r2SCAN predicts that LiLuO2 [I41/amd] has a calculated band gap of 4.62 eV. HSE06 predicts that BeP2O4F4 [I-42d] has a calculated band gap of 8.30 eV. DD-r2SCANH with spin-orbit coupling predicts that CsTlPdF6 [F-43m] has a calculated band gap of 5.47 eV. r2SCAN predicts that Be3N2 [P63/mmc] has a calculated band gap of 4.01 eV. When Be3N2 (Ia-3) is measured, the band gap is 3.8 eV (film, ellipsometry). r2SCAN gives LaCuSiS4 [Ama2] a calculated band gap of 1.85 eV. HSE06 predicts that zinc aluminate spinel has a calculated band gap of 5.98 eV. HSE06 gives As2Se2S [Cm] a calculated band gap of 0.88 eV. As measured, As2Se2S (amorphous) has an optical gap of 1.62 eV (298 K, glass; edge at 15% transmission, 0.178 cm thick (absorption about 8 cm-1), optical transmission). PBE predicts that HfTaVO6 [P312] has a calculated band gap of 0.22 eV.